{"compound": "TaTiSi3C5", "space_group": "Cm", "system": "+2% axial strain in the [001] direction", "method": "r2SCAN meta-GGA", "density of states within about 0.2 eV of the Fermi energy [states/eV per atom]": 0.156, "strain-induced change in total energy [meV/atom]": 5.149, "σ (uniaxial, tension positive) [GPa]": 7.224}
{"compound": "Co2Pd2Cu", "space_group": "I4mm", "method": "GGA-PBEsol", "volume per atom [Å³/atom]": 12}
{"compound": "Pd2Cu13", "space_group": "P-1", "system": "ε_biax = +1.5% in the (001) plane", "method": "r2SCAN meta-GGA", "longest Cu–neighbour distance in the first coordination sphere [angstrom]": 2.760, "ε⊥ (normal to the (001) plane) [%]": -1.813}
{"compound": "CsCl-type lanthanum phosphide", "method": "HSE12s", "calculated band gap [eV]": 0.0}
{"compound": "AuPd4", "space_group": "Immm", "method": "EAM (force field)", "remark": "without LO-TO splitting", "highest optical phonon frequency at Γ [cm^-1]": 193}
{"compound": "Cd5S2SeTe2", "space_group": "R-3m", "method": "r2SCAN meta-GGA", "enthalpy of formation [eV/atom]": -0.5}
{"compound": "W4Mo3", "space_group": "I4/mmm", "method": "EAM (force field)", "Hill-averaged shear modulus GH [GPa]": 140.9, "modulus of elasticity (Hill average) [GPa]": 363.7, "second-order elastic constant C11 [GPa]": 484.7, "second-order elastic constant C12 [GPa]": 190.4, "second-order elastic constant C13 [GPa]": 192.5, "second-order elastic constant C33 [GPa]": 489.5}
{"compound": "AlAs", "space_group": "Cmcm", "method": "HSE06 hybrid DFT", "density of states within about 0.2 eV of the Fermi energy [states/eV per atom]": 0.289}
{"compound": "RuO4 (ruthenium tetroxide)", "space_group": "C2/c", "system": "+0.75% axial strain in the [100] direction", "method": "r2SCAN+D3(BJ)", "longest Ru–neighbour distance in the first coordination sphere [angstrom]": 1.689, "average strain perpendicular to the loading direction [%]": -0.147}
{"compound": "Pd2CuIn", "space_group": "P4/mmm", "method": "r2SCAN meta-GGA", "K0 [GPa]": 153}
{"compound": "tetragonal rutile vanadium dioxide", "system": "ferromagnetic alignment", "method": "GGA-PBEsol", "volume per atom [Å³/atom]": 10, "measured": "VO2 (P42/mnm): volume = 9.77 Å³/atom (diffraction)"}
{"compound": "KCdN3O6", "space_group": "R3", "method": "HSE06 hybrid DFT", "calculated minimum vertical band gap [eV]": 4.014}
{"compound": "Ga2Se2Te", "space_group": "I41md", "system": "+0.75% biaxial strain in the (001) plane", "method": "HSE06 hybrid DFT", "calculated band gap [eV]": 2.7}
{"compound": "InAl3P4", "space_group": "I4/mmm", "method": "HSE06 hybrid DFT", "calculated band gap [eV]": 0.0}
{"compound": "C34H44", "space_group": "P-1", "system": "external pressure of 4.5 GPa", "method": "r2SCAN+D3(BJ)", "volume per atom [Å³/atom]": 7, "measured": "C34H44 (P-1) at ambient pressure: volume = 8.63 Å³/atom (223 K, diffraction)"}
{"compound": "CdAl4Sb4Se", "space_group": "R3m", "system": "+1.2% axial strain in the [11-20] direction", "method": "HSE06 hybrid DFT", "average strain perpendicular to the loading direction [%]": -0.310}
{"compound": "KCu2PO4", "space_group": "I-42m", "method": "RPA@r2SCAN", "enthalpy of formation [eV/atom]": -1.7}
{"compound": "Ca3Al3Ge2NbO14", "space_group": "P321", "system": "on the lattice of Ca3Al3Si2NbO14", "method": "GGA-PBEsol", "Hill-averaged shear modulus GH [GPa]": 36.99, "modulus of elasticity (Hill average) [GPa]": 100.8, "second-order elastic constant C11 [GPa]": 151.4, "second-order elastic constant C12 [GPa]": 98.44, "second-order elastic constant C13 [GPa]": 91.23}
{"compound": "hcp palladium", "method": "r2SCAN meta-GGA", "lowest optical-branch frequency at the BZ center (negative for an imaginary mode) [cm^-1]": 62.54}
{"compound": "CsPbH", "space_group": "P21/m", "method": "HSE03", "calculated band gap [eV]": 0.5}
{"compound": "Cd3Be2STe4", "space_group": "Cm", "system": "+3% [010]/[100] shear strain", "method": "HISS", "electron effective mass [mₑ]": 0.18}
{"compound": "CuIrSnSe4", "space_group": "Imma", "method": "GGA-PBEsol", "volume per atom [Å³/atom]": 21}
{"compound": "GaAl3N2P2", "space_group": "P3m1", "method": "GGA-PBEsol", "K0 [GPa]": 114}
{"compound": "S (sulfur)", "space_group": "P3221", "system": "+4.5% biaxial (11-20) strain at constant perpendicular cell length", "method": "B3LYP", "calculated minimum vertical band gap [eV]": 3.367}
{"compound": "Nb4Mo2Si3Ge", "space_group": "Amm2", "method": "r2SCAN meta-GGA", "calculated band gap [eV]": 0.0}
{"compound": "SrMnIn3", "space_group": "Pm-3m", "system": "+2% uniaxial strain along [001]", "method": "GGA-PBEsol", "volume per atom [Å³/atom]": 26}
{"compound": "alpha-molybdenum diboride", "method": "r2SCAN meta-GGA", "enthalpy of formation [eV/atom]": -0.3, "measured": "formation enthalpy = -96.2 kJ/mol (hexagonal, 298 K)"}
{"compound": "WCo2Pt", "space_group": "P4/mmm", "method": "DFT-LDA", "remark": "doubtful: the average over energy may be far from the value at the Fermi level itself, and can even change the other way", "density of states within about 0.2 eV of the Fermi energy [states/eV per atom]": 0.873}
{"compound": "Ti6IrCo", "space_group": "I4/mmm", "system": "+6.75% [110]/[001] shear strain", "method": "r2SCAN meta-GGA", "density of states within about 0.2 eV of the Fermi energy [states/eV per atom]": 1.042, "spin polarisation near the Fermi level [%]": -0.08, "largest local magnetic moment (spin contribution) [Bohr magnetons]": 1.358}
{"compound": "Sr5Cd", "space_group": "P4/mmm", "method": "SevenNet-0 (machine-learned potential)", "volume per atom [Å³/atom]": 48}
{"compound": "Sc6CuGa2", "space_group": "P-62m", "method": "r2SCAN meta-GGA", "volume per atom [Å³/atom]": 21}
{"compound": "Zr4CoPdP2", "space_group": "Pm", "method": "PET-OMat-S (machine-learned potential)", "enthalpy of formation [eV/atom]": -1.0}